DFT results

With r2SCAN meta-GGA, we obtain for the (321) surface of Hf3Pt [Pm-3n] an E_vac − EF of 3.61 eV.
With optB86b-vdW, we obtain for K2VSbSe2S3 [P21/m] a V/N of 28.8 Å³/atom.
With r2SCAN meta-GGA, we obtain for SrSc3S4 [R-3m] a calculated band gap of 0.00 eV.
Calculations on GdAlO3 [P63/mmc] with r2SCAN meta-GGA yield a V/N of 12.2 Å³/atom. Experimentally, GdAlO3 (Pnma) has a volume of 10.38 Å³/atom (295 K, diffraction).
With HSE06 hybrid DFT, we obtain for SrCu2HfO4 [P2/c] a calculated minimum vertical gap between the valence and conduction bands of 3.97 eV and a calculated band gap including spin-orbit coupling of 3.63 eV.
Calculations on Ca3Mn2Si4O14 [C2/c] with r²SCAN+U yield a modulus of elasticity in shear of 39 GPa and a modulus of elasticity in tension of 102 GPa.
With r2SCAN meta-GGA, we obtain for EuZn7Ni8(CN)32 [C2] (remark: the magnetic order is undecided) a maximum local magnetic moment of 6.63 μ_B, a spontaneous magnetization of 0.06 T and an energy of the lowest non-ferromagnetic order relative to the ferromagnetic state of 0.0 meV per magnetic atom.
With r²SCAN+rVV10, we obtain for the (001) surface of KLi8Ba15Sc8Si16 [P1] a specific surface energy of 0.43 J/m².
Calculations on MgZnAl2GeTe3 [Pc] (carriers: holes) with HSE06 hybrid DFT yield a minimum effective mass of holes over all directions (HSE06 w/o SOC) of 0.39 m₀, a HSE06 hole effective mass along the heaviest direction without SOC of 2.71 m₀, an assured HSE06 hole DOS effective mass without spin-orbit coupling of 1.02 m₀, a valence band complexity factor Nv*K* from HSE06 without spin-orbit coupling of 1.8, an assured hole Fermi surface complexity factor (HSE06, without SOC) of 1.8 and a minimum vertical separation between the two highest valence bands near the VBM (HSE06 without SOC) of 0.02 eV.
With r²SCAN+rVV10, we obtain for AgIn3Se5 [P1] a total magnetic moment per atom of 0.00 μB/atom.
With r²SCAN+rVV10, we obtain for CsTaWN4 [P-3] a total magnetic moment per atom of 0.00 μB/atom.
Calculations on Bi5As11O23 [P1] with r²SCAN+rVV10 yield a total magnetic moment per atom of 0.00 μB/atom.